Calculated properties

formula; space group; system; functional; theoretical band gap [eV]; measured
manganese bismuth telluride (Bi₂MnTe₄); R3̄m; -; r2SCAN0; 2.07; band gap 0.17 eV (single crystal, 30 K, infrared interband onset)
vacancy-ordered double perovskite rubidium hexabromotellurate(IV); -; structure from r2SCAN with the rVV10 vdW correction; QSGW with the vertex; 3.36; optical gap 2.07 eV (powder, UV-visible absorption edge)
ilmenite sodium bismuthate(V); R3̄; based on the r2SCAN crystal structure; B3LYP; 2.90; band gap 2.53 eV
chalcopyrite copper indium ditelluride; -; structure from r2SCAN with the rVV10 vdW correction; HSE06, changed by as much as spin-orbit coupling changes the semilocal one; 0.84; band gap 0.95 eV
Re₄Si₇; Cm; -; HSE06, corrected for spin-orbit coupling; 0.30; ReSi1.75 (alloy, triclinic, P1): band gap 0.12 eV (298 K, indirect, optical measurements)
CaTi2O4-type magnesium chromite; -; -; DFT-HSE06; 3.98; MgCr2O4 (Fd-3m): band gap 3.1 eV (nanostructure)
In₂Li₂GeS₆; Cc; -; B3LYP; 3.43; band gap 3.45 eV
skutterudite cobalt triarsenide; Im3̄; based on the r2SCAN crystal structure; PBE0; 1.20; band gap 0.18 eV (skutterudite, polycrystal, hot-pressed, thermal gap from resistivity)